First-principles data

| formula | symmetry | measured | functional | average volume per atom [Å³ per atom] |
|---|---|---|---|---|
| K8GdBi | P4/nmm, No. 129 | - | r2SCAN meta-GGA | 65.9 |
| BaMg2P2 | I4/mmm, No. 139 | - | HSEsol | 23.3 |
| CsHgInF6 | Pmmm, No. 47 | - | r2SCAN meta-GGA | 21.4 |
| Mn2Ni6H | Fm-3m, No. 225 | - | r2SCAN meta-GGA | 10.2 |
| FeNi6Ge | Fm-3m, No. 225 | - | r2SCAN meta-GGA | 11.0 |
| CsNbBr3 | P-6m2, No. 187 | - | r2SCAN+rVV10 | 31.3 |
| SrInAlAs2 | P-3m1, No. 164 | - | r2SCAN+rVV10 | 26.2 |
| hexagonal sodium bismuthide | P63/mmc, No. 194 | - | r2SCAN meta-GGA | 30.7 |
| Cs2BiInI6 | Fm-3m | - | r2SCAN meta-GGA | 49.7 |
| thallium tetrathiophosphate (Tl3PS4) | R3m, No. 160 | Tl3PS4 (Pnma): volume 26.53 Å³/atom (diffraction) | r2SCAN meta-GGA | 26.4 |
| Ca5Ti5Ge2F38 | P-1, No. 2 | - | r2SCAN+U | 15.6 |
| CaNi4Si2 | I4/mcm, No. 140 | - | r2SCAN meta-GGA | 13.3 |
| BeB2C2 | P3m1, No. 156 | - | r2SCAN meta-GGA | 8.1 |
| Al2TeO6 | P-31m, No. 162 | - | r2SCAN meta-GGA | 9.3 |
| K3Na3TcAs3O | P63mc, No. 186 | - | r2SCAN meta-GGA | 26.5 |
| Tl3ScF6 | Fm-3m | - | r2SCAN meta-GGA | 19.5 |